OFR2 gives Zr2TaTe6 (space group C2/m) a theoretical band gap of 0.0 eV. DFT-PBEsol gives MoRu8 (space group I4/mmm) a density of states within about 0.2 eV of the Fermi level of 1.113 states/eV per atom. DFT-r2SCAN predicts that La6PAs5 (space group C2/m) (+4.5% shear strain between [001] and [010]) has a mean distance to the nearest neighbour of 3.041 Å, a shortest distance from La to its first shell of neighbours of 3.019 Å and a longest distance from La to its first shell of neighbours of 3.151 Å. BLYP predicts that MgCdZnS3 (space group P63mc) has an electron effective mass of 0.17 electron masses. mBEEF predicts that Ba2CaRuSe6 (space group I4/m) has a magnetic moment of 0.0 μB per atom. TM predicts that FeNiAs (space group P-62m) (spins up-up-down) (remark: doubtful) has an energy relative to the parallel start of 13.92 meV per Fe atom. DFT-r2SCAN predicts that NbCo4Pt (space group F-43m) (-1.5% biaxial strain in the (001) plane) (remark: doubtful) has an orbital moment of the most magnetic element of 0.041 μB, an energy relative to the unstrained cell of 5.978 meV/atom and a mean in-plane stress, positive in tension of -5.216 GPa. DFT-r2SCAN predicts that Ca2Al2O5 (space group Immm) has an electron effective mass of 0.51 electron masses. GFN1-xTB (tight binding) predicts that Zr3TiSe8 (space group Cmmm) (+3% uniaxial strain along [010], other dimensions held) has a theoretical band gap of 0.0 eV. B3LYP gives BiNbO4 (space group P2/c) a theoretical smallest direct gap of 3.748 eV. As measured, BiNbO4 (P-1) has an optical gap of 3.36 eV (at an unstated temperature, by diffuse reflectance, on a polycrystal). MACE-MPA-0 (machine-learned potential) gives NbTe4 (space group P4/mcc) (+1.5% biaxial strain in the (100) plane) a volume of 30 Å³ per atom. As measured, unstrained NbTe4 (P4/mcc) has a volume of 28.88 Å³/atom (diffraction). DFT-PBEsol predicts that Ti5Se4 (space group I4/m) has a theoretical band gap of 0.0 eV. AK13 gives InSc2AlO5 (space group P3m1) a reflectance at 589 nm of 13.49 %, a refractive index at 589 nm of 1.207, an extinction coefficient at 589 nm of 0.843, a refractive index at 193 nm of 2.429 and an extinction coefficient at 193 nm of 1.067. AM05 gives Ga2BiSb (space group P-4m2) (P-4m2 order with 33% unlike pairs) (remark: doubtful: it includes the strain energy of another functional's geometry) a formation energy of 0.0 eV per atom. DFT (LDA) gives Ti3Re4Si (space group Pmmm) (remark: doubtful: it includes the strain energy of another functional's geometry) a formation energy of -0.4 eV per atom. WC predicts that Cs2MgSnTe4 (space group I-42m) has a formation energy of -0.8 eV per atom.